Calculated properties

Crystal	Space group	System	experimental value	Method	Remark	Result
PbCd2ZnSe4	Pm, no. 6	-	-	LDA	-	calculated electronic band gap 0.42 eV
LaNi2	Fd-3m, no. 227	lattice parameters set to LaRh2 values	-	HSE06	doubtful: the cells may be in different spin or electronic states, so their differences needn't come from the stated change	lowest optical-branch frequency at the BZ center (negative for an imaginary mode) 55.67 1/cm
Sc2PBi	P63/mmc, no. 194	+1.5% biaxial strain parallel to (11-20), zero out-of-plane strain	-	PBEsol	-	lowest optical-branch frequency at the BZ center (negative for an imaginary mode) 46.32 1/cm
H8PNF2	F-43m, no. 216	-	-	r²SCAN	doubtful: the cell and its end members may not have kept one structure	mixing energy relative to H4NF and H4PF in the P-43m structure 31.23 meV atom⁻¹
CaLaCuGa	F-43m, no. 216	-	-	PET-OMat-S (machine-learned potential)	-	lowest optical-branch frequency at the BZ center (negative for an imaginary mode) 73.68 1/cm
Ca2Sn3O8	C2/m	-	-	r²SCAN	-	a 11.36 Å; unit cell dimension b 6.349 Å; c lattice constant 5.335 Å; ρ 5.202 g/cm³; mean NN distance 2.098 Å; ∠(a, c) of the conventional cell 110.6 degrees
LuScS2F2	Imma, no. 74	-	-	PBEsol	-	electron effective mass m* 0.43 mₑ
Ag2CdGeSeTe3	Cm, no. 8	-	-	PBEsol	-	K0 47 GPa
CaLaZn	I4mm, no. 107	-	-	PBEsol	-	K0 32 GPa
β-HfMo2O8	C2/c, no. 15	-	-	HSE06	-	minimum first-shell distance around Hf 2.117 Å; maximum first-shell Hf–neighbour separation r_max 2.304 Å
D1a MoNi4	-	-	volume 11.66 Å³/atom (diffraction)	r²SCAN	-	cell volume per atom 11.3 Å^3/atom
EuPo	Fm-3m	-	volume 37.93 Å³/atom (diffraction)	HSE06	-	cell volume per atom 39.1 Å^3/atom
NaBaAs	F-43m, no. 216	-	-	PBEsol	-	cell volume per atom 33.9 Å^3/atom
Cs2LiAlF6	P-3m1, no. 164	-	-	r²SCAN	-	lowest optical-branch frequency at the BZ center (negative for an imaginary mode) 48.81 1/cm; average ε∞ 2.115; orientationally averaged refractive index in the long-wavelength limit 1.454; birefringence (ne − no) -0.014
ordered In0.8Al0.2P	Imm2, no. 44	-	-	PBEsol	doubtful	average ε∞ 10.52; orientationally averaged refractive index in the long-wavelength limit 3.244
La3AgO6	P2/m, no. 10	-	-	PBEsol	doubtful	ε(0) 19.4
Fe4Al3	I4/mmm, no. 139	-	-	r²SCAN	-	a 3.029 Å; c lattice constant 19.41 Å; ρ 5.677 g/cm³; mean NN distance 2.504 Å; minimum first-shell distance around Fe 2.474 Å; maximum first-shell Fe–neighbour separation r_max 3.056 Å
GaS	R-3m	+2.25% shear strain between [11-20] and [0001]	-	PBEsol+D3(BJ)	-	strain energy 0.512 meV atom⁻¹; shear component of the stress tensor 0.350 GPa
BeZnSe2	Pna21, no. 33	-	-	r²SCAN	without LO-TO splitting	highest optical phonon frequency at Γ 511 1/cm
Mg3SSeTe	Cm, no. 8	-	-	PBEsol	-	average ε∞ 4.967; orientationally averaged refractive index in the long-wavelength limit 2.229
Mg4AsSe2Cl	I4/mmm, no. 139	-	-	PBEsol	-	average ε∞ 6.844; orientationally averaged refractive index in the long-wavelength limit 2.616
MgTe	Pmmn	-	MgTe (P63mc): volume 32.42 Å³/atom (diffraction)	PET-OMat-S (machine-learned potential)	-	cell volume per atom 37.2 Å^3/atom
TlAl3P4	P3m1, no. 156	-	-	LDA	-	cell volume per atom 21.5 Å^3/atom
Mg6HgO7	R-3m, no. 166	-	-	PBEsol	doubtful: two programs disagree under PBEsol	lowest optical-branch frequency at the BZ center (negative for an imaginary mode) 14.94 1/cm